DFT results

Within GGA-PBEsol, rock-salt SnTe (Fm-3m) (-2.25% uniaxial strain along [001]) is found to have an atomic volume of 30 Å³/atom. As measured, unstrained SnTe (Fm-3m) has a volume of 31.55 Å³/atom (diffraction).
α-strontium metasilicate (+2.4% isotropic strain within the (001) plane) was studied in rigid-ion Morse (force field), where its atomic volume equals 16 Å³/atom. In the lab, unstrained SrSiO3 (C2/c) shows a volume of 14.87 Å³/atom (293 K, diffraction).
Within HSE, Pt2HfSi2 (I4/mmm, No. 139) is found to have an atomic volume of 16 Å³/atom.
Within GFN1-xTB (tight binding), wurtzite GaP (P63mc) (+0.8% uniaxial strain along [11-20]) is found to have an atomic volume of 23 Å³/atom. In experiments on unstrained GaP (F-43m), the volume is 20.24 Å³/atom (diffraction).
Within SevenNet-0 (machine-learned potential), Ta3Pb (Cmmm) (remark: doubtful) is found to have an atomic volume of 19 Å³/atom.
Within GGA-PBEsol, CuSi2P3 (Imm2) (-2% biaxial strain in the (100) plane) is found to have an atomic volume of 17 Å³/atom.
AlNi2AgO4 (I-42m, No. 121) (+2.4% isotropic strain within the (110) plane) was studied in r²SCAN, where its atomic volume equals 12 Å³/atom.
GaMn (P2_13, No. 198) was studied in HISS (remark: doubtful), where its atomic volume equals 17 Å³/atom.
Bi3SbS4F4 (Pm, No. 6) was studied in HSE06+D3(BJ), where its atomic volume equals 18 Å³/atom.
monoclinic gallium(III) selenide was studied in GGA-PBEsol, where its atomic volume equals 24 Å³/atom. Experiment gives Ga2Se3 (Cc) a volume of 24.56 Å³/atom (diffraction).
CsCl-type RhMn was studied in r²SCAN (remark: not the ground state), where its atomic volume equals 14 Å³/atom. In experiments on it, the volume is 14.10 Å³/atom (diffraction).
BaPdSi2Ge (Fmm2) was studied in GGA-PBEsol, where its atomic volume equals 20 Å³/atom.
RbCs3S2 (P-4m2, No. 115) (1.5 GPa) was studied in PET-OMat-S (machine-learned potential), where its atomic volume equals 41 Å³/atom.
Within optB88-vdW, LuSbI6 (C2, No. 5) is found to have an atomic volume of 43 Å³/atom.
Co6Ti2ScLu3 (Cm, No. 8) was studied in GGA-PBEsol, where its atomic volume equals 15 Å³/atom.
Within GGA-PBEsol, CsGeSbBr6 (P312, No. 149) is found to have an atomic volume of 40 Å³/atom.
Within PBEsol+D4, In2SSe2 (Imm2, No. 44) is found to have an atomic volume of 27 Å³/atom.
Within WC, Fe3InSn2 (P6/mmm) (remark: not the ground state) is found to have an atomic volume of 18 Å³/atom.
Hf3ON (R3m, No. 160) was studied in DFT-LDA, where its atomic volume equals 13 Å³/atom.
Heusler Co2TiSi was studied in MACE-MPA-0 (machine-learned potential), where its atomic volume equals 12 Å³/atom.
hexagonal BaBr2 (P-62m) (-1.5% uniaxial strain along [1-100]) was studied in GGA-PBEsol, where its atomic volume equals 32 Å³/atom. Experiment gives unstrained BaBr2 (Pnma) a volume of 33.90 Å³/atom (diffraction).
Within SevenNet-l3i5+D3(BJ) (machine-learned potential), KNaO (P4/nmm) is found to have an atomic volume of 16 Å³/atom.
Within HSE, HfZrSn2S8 (I-4m2) is found to have an atomic volume of 24 Å³/atom.
V2CuPd5 (I4/mmm) was studied in r2SCAN+SOC, where its atomic volume equals 14 Å³/atom.
PbSrBa2S4 (P2/m, No. 10) was studied in GGA-PBEsol, where its atomic volume equals 29 Å³/atom.
SiSn (R-3m, No. 166) (ε_[0001] = -1%, uniaxial) was studied in OFR2, where its atomic volume equals 27 Å³/atom.
Within r²SCAN, ZnAu3W2 (P4/mmm, No. 123) is found to have an atomic volume of 16 Å³/atom.
Within HSE, CdPd (Pm-3m, No. 221) is found to have an atomic volume of 17 Å³/atom. When CdPd (P4/mmm) is measured, the volume is 16.64 Å³/atom (diffraction).
Pt5Au (P4/mmm) was studied in optB88-vdW, where its atomic volume equals 16 Å³/atom.
Within EAM (force field), Al2PtTi (Fm-3m, No. 225) is found to have an atomic volume of 17 Å³/atom.
Within GGA-PBEsol, GaAlY2O4S2 (I4mm, No. 107) is found to have an atomic volume of 15 Å³/atom.
Within vdW-DF3-opt1, AlZnBO4 (I-4, No. 82) (-1.6% isotropic strain within the (001) plane) is found to have an atomic volume of 10 Å³/atom.